Computed values

Crystal; Space group; Case; Theory; Remark; Result; experimental value
VNi; Pnma; Nb substituting for V (10-fold site), 1 in 16; DFT-r2SCAN; -; density of states within about 0.4 eV of the Fermi level 0.959 states/eV per atom; -
Zr3InC; Pm-3m; neutral vacancy on the indium sublattice, 40-atom host supercell; DFT (LDA); -; density of states within about 0.4 eV of the Fermi level 0.639 states/eV per atom; -
MgAg2Ga5; Pbam; -; DFT-HSE06; -; density of states within about 0.4 eV of the Fermi level 0.291 states/eV per atom; -
CrNiP; P-62m; sulfur-on-phosphorus substitution (9-fold site), on 1 of 9 sublattice sites; DFT-HSE06; -; "density of states within about 0.4 eV of the Fermi level 0.125 states/eV per atom; spin polarisation near the Fermi level 70.48 %; net spin moment of the cell 28.21 μB; largest spin moment on one atom 3.358 μB"; -
HfZr3Ti2Ni2; I4mm; -; optB88-vdW; -; density of states within about 0.4 eV of the Fermi level 1.080 states/eV per atom; -
Ta2V3Mo; R-3m; Zr substituting for V, 1 in 12; DFT-r2SCAN; doubtful: the average over energy may be far from the value at the Fermi level itself, and can even change the other way; density of states within about 0.4 eV of the Fermi level 0.765 states/eV per atom; -
FePbO3; R-3; -; rev-vdW-DF2; -; "density of states within about 0.4 eV of the Fermi level 0.555 states/eV per atom; spin polarisation near the Fermi level -94.87 %; largest spin moment on one atom 1.664 μB"; FePbO3 (charge-ordered orthorhombic perovskite superstructure, Cmcm): ordered moment 3.8 μB (for Fe, 2 K, neutron powder diffraction)
HfTaSe2Te2; Cm; chromium-on-tantalum substitution, 16.7% Cr-doped; r²SCAN+rVV10; -; "density of states within about 0.4 eV of the Fermi level 0.382 states/eV per atom; spin polarisation near the Fermi level -0.86 %; net spin moment of the cell 2.814 μB; largest spin moment on one atom 3.050 μB"; -
GeSi3C3Sn; P1; arsenic-on-carbon substitution (site 6 of 6), on 1 of 12 sublattice sites; DFT-PBEsol; -; density of states within about 0.4 eV of the Fermi level 0.188 states/eV per atom; -
La2Rh4Ga3Al; P-4m2; neutral vacancy on the rhodium sublattice (site 3 of 3), 30-atom host supercell; DFT-PBEsol; -; density of states within about 0.4 eV of the Fermi level 0.578 states/eV per atom; -
Ni3Au2Zn3; P-4m2; lithium-on-gold substitution (next to 4 Ni and 8 Zn), 25% Li-doped; WC; doubtful: the k-mesh, or the interpolation on it, may be too coarse; density of states within about 0.4 eV of the Fermi level 0.542 states/eV per atom; -
rock-salt InAs; -; lead-on-indium substitution, on 1 of 16 sublattice sites; sX-LDA; -; density of states within about 0.4 eV of the Fermi level 0.489 states/eV per atom; -
HfTi4C5; I4/m; Ta substituting for Ti, 1 in 12; DFT-HSE06; -; density of states within about 0.4 eV of the Fermi level 0.118 states/eV per atom; -
V3B2; P4/mbm; lithium-on-vanadium substitution (12-fold site), on 1 of 18 sublattice sites; HISS; -; density of states within about 0.4 eV of the Fermi level 0.262 states/eV per atom; -
Ir4Cu; I4/m; Ag substituting for Ir, 25% Ag; PBEsol+SOC; -; density of states within about 0.4 eV of the Fermi level 1.004 states/eV per atom; -
HfTaSSe3; P3m1; -; r²SCAN+D3(BJ); -; density of states within about 0.4 eV of the Fermi level 0.346 states/eV per atom; -